First-principles data

r2SCAN meta-GGA gives WGaBiO6 (No. 149) (remark: doubtful: two programs disagree under PBEsol) a minimum optical phonon frequency ω_min at the Γ point (imaginary modes negative) of -84.20 1/cm.
SevenNet-0 (machine-learned potential) predicts that BiSc2NaO6 (No. 146) has a minimum optical phonon frequency ω_min at the Γ point (imaginary modes negative) of 129.3 1/cm.
In the lab, unstrained ZnGa2O4 (Fd-3m) shows an electronic permittivity of 3.78 (single crystal, infrared ellipsometry). In the lab, unstrained ZnGa2O4 (spinel, Fd-3m) shows a refractive index of 2.074 (single crystal, at 300 nm, ellipsometry). r2SCAN+D3(BJ)-ATM predicts that spinel ZnGa2O4 (Fd-3m) (-0.5% uniaxial strain along [111]) has a minimum optical phonon frequency ω_min at the Γ point (imaginary modes negative) of 133.1 1/cm, a mean clamped-ion dielectric constant of 3.830, a static refractive index n(0) averaged over directions of 1.957 and a signed birefringence (nε − nω) of -0.005.
SG4 predicts that TiIrCoGe (I-4m2) (-1% uniaxial strain along [001]) has a minimum optical phonon frequency ω_min at the Γ point (imaginary modes negative) of 120.4 1/cm.
MACE-MPA-0 (machine-learned potential) predicts that NiRhWV (No. 47) has a minimum optical phonon frequency ω_min at the Γ point (imaginary modes negative) of 110.2 1/cm.
DFT (PBEsol) predicts that In7N3Sb4 (No. 146) (at a pressure of 2 GPa) has a minimum optical phonon frequency ω_min at the Γ point (imaginary modes negative) of 36.58 1/cm.
PET-OMat-S (machine-learned potential) gives CoPdGe2Si2 (R-3m) a minimum optical phonon frequency ω_min at the Γ point (imaginary modes negative) of 76.68 1/cm.
r2SCAN meta-GGA predicts that ordered Mg0.25Cd0.25Zn0.5O (No. 38) has a minimum optical phonon frequency ω_min at the Γ point (imaginary modes negative) of 49.13 1/cm.